Computed values

| crystal | space group | case | measured | functional | remark | result |
|---|---|---|---|---|---|---|
| RhPoAt | C2/m | sheet, 1-layer slab | - | r²SCAN+D3(BJ) | - | computed Eg^dir 1.073 eV |
| Y2C3N6 | P-1 | Cr substituting for Y, 1 in 6 | - | GW (G₀W₀@r²SCAN) | - | computed width of the largest electronic gap close to EF 3.025 eV; computed HOMO-LUMO gap 3.025 eV |
| ordered Sn0.2Ge0.8Se0.4Te0.6 | R3m | (11-20) face, 8.3 Å thick film | - | GGA-PBEsol | - | conduction band minimum below the vacuum level 4.14 eV |
| La3Y5Ge3Se5 | Cm | - | - | PET-OMat-S (machine-learned potential) | - | Voigt–Reuss–Hill shear modulus 37.17 GPa; Young's modulus (Voigt–Reuss–Hill average) 93.35 GPa; highest Γ-point phonon frequency of the simulation cell 195.1 cm^-1; excess enthalpy over a mechanical mixture of R-3m La8Ge3Se5 and R-3m Y8Ge3Se5 33.81 meV atom⁻¹; ν_VRH 0.256; longitudinal sound velocity vl (polycrystalline) 4.448 km s⁻¹ |
| tetragonal FeSi2 | - | (001) face, 5.1 Å thick film | FeSi2 (Cmce): work function 4.7 eV (film, ultraviolet photoelectron spectroscopy) | TM | - | work function Φ 5.25 eV |
| MoRh4 | I4/m | (110) face, 8.5 Å thick film | - | HSE | doubtful: it includes the strain energy of another functional's geometry | γ_surf 2.65 J m⁻² |
| In3AlGa2P6 | Cm | - | - | PET-MAD-S 1.6 (machine-learned potential) | - | Voigt–Reuss–Hill shear modulus 38.75 GPa; Young's modulus (Voigt–Reuss–Hill average) 98.38 GPa; highest Γ-point phonon frequency of the simulation cell 408.6 cm^-1; excess enthalpy over a mechanical mixture of Cm InGaP2 and Cm InAlP2 -0.042 meV atom⁻¹; ν_VRH 0.270; calculated Vickers hardness (empirical relation) 5.851 GPa |
| low-temperature orthorhombic La2NiO4 | - | scandium-on-lanthanum substitution (Sc_La), dopant: Sc, 25% | - | r²SCAN | - | net spin magnetisation per cell 4 μ_B; max. atomic spin moment ms 1.657 μ_B |
| L21 YAg2In | - | (110) face, 7.3 Å thick film | - | r²SCAN+rVV10 | - | γ_surf 1.31 J m⁻² |
| NaNiO6I | P312 | neutral iodine self-interstitial (I_i), supercell size: 27 atoms | - | r²SCAN | - | maximum atomic displacement in the host lattice 2.794 Å |
| SrB2PtO6 | R-3 | germanium-on-boron substitution (Ge_B), dopant: Ge, 7.14% | - | r²SCAN+D3(BJ) | - | net spin magnetisation per cell 1 μ_B; max. atomic spin moment ms 0.184 μ_B |
| V2CrCo | P4/mmm | neutral cobalt on the chromium site (Co_Cr), 32 atoms per supercell, pure elements as reference | - | SevenNet-l3i5 (machine-learned potential) | doubtful: it relaxed to a cell whose proportions differ from the given one's by over 8% | formation energy E_f 0.14 eV |